Computed values

HSE06@PBE gives the (010) AlGaInSb3 surface (Imm2, orthorhombic) (8.9 Å thick) a theoretical minimum vertical band gap of 1.143 eV.
rSCAN predicts that cadmoselite (CdSe) has a theoretical minimum vertical band gap of 1.126 eV. In the lab, CdSe (P63mc) shows a band gap of 1.74 eV (hexagonal).
HSE06@PBE predicts that the (110) B1 RbH surface (16.8 Å thick) has a theoretical minimum vertical band gap of 3.514 eV. When bulk RbH (Fm-3m) is measured, the band gap is 4.91 eV (powder, optical transmission).
DFT (PBEsol) predicts that the (10-10) TiSiC2 surface (P6_3mc, hexagonal) (5.6 Å thick) has a theoretical minimum vertical band gap of 0.990 eV.
PBE+D3(BJ) gives GaCu2BSe4 (I-4, tetragonal) a theoretical minimum vertical band gap of 0.864 eV.
DFT (PBEsol) gives MgGeO3 (C2/m) a theoretical minimum vertical band gap of 2.759 eV. When MgGeO3 (Pbca) is measured, the optical gap is 5.68 eV (polycrystal, 295 K, diffuse reflectance).
PBE+D3(BJ) predicts that a nanosheet of Ga3SeS2 (C2/m, monoclinic) (2 monolayers) has a theoretical minimum vertical band gap of 1.796 eV.
PBE0@PBE predicts that the (010) Ga5InAs6 surface (Cm, monoclinic) (12.2 Å thick) has a theoretical minimum vertical band gap of 2.180 eV.
DFT (PBEsol) predicts that AlAgSSe (Cc, monoclinic) has a theoretical minimum vertical band gap of 1.393 eV.
DFT (PBE) predicts that a nanosheet of PtSnSe4 (C2/m, monoclinic) (3 monolayers) has a theoretical minimum vertical band gap of 0.573 eV.
HSE06@PBE gives a sheet of HfO2 (P-3m1) (3 layers) a theoretical minimum vertical band gap of 6.685 eV. In experiments on bulk HfO2 (monoclinic, P21/c), the smallest direct gap is 5.61 eV (powder, 300 K, diffuse reflectance).
HSE06@PBE gives the (010) surface of AlGa3As4 (Cm) (6.0 Å film) a theoretical minimum vertical band gap of 1.494 eV. Measurements on Ga0.75Al0.25As (alloy, F-43m) find a band gap of 1.81 eV (film, 300 K, direct, reflectivity).
HSE06@PBE predicts that HfZrO4 (Pc) has a theoretical minimum vertical band gap of 6.257 eV.
HSEsol gives the (001) surface of GeSiO4 (P21/c) (9.4 Å film) a theoretical minimum vertical band gap of 4.467 eV.
DFT (PBE) gives the (11-20) ordered Mg0.5Zn0.5O surface (R3m, rhombohedral) (8.1 Å thick) a theoretical minimum vertical band gap of 1.849 eV. Experimentally, Mg0.5Zn0.5O (alloy, P63mc) has a band gap of 4.5 eV (film).
DFT-LDA predicts that the (11-20) ordered HgS0.5Se0.5 surface (P3m1, trigonal) (4.3 Å thick) has a theoretical minimum vertical band gap of 1.387 eV.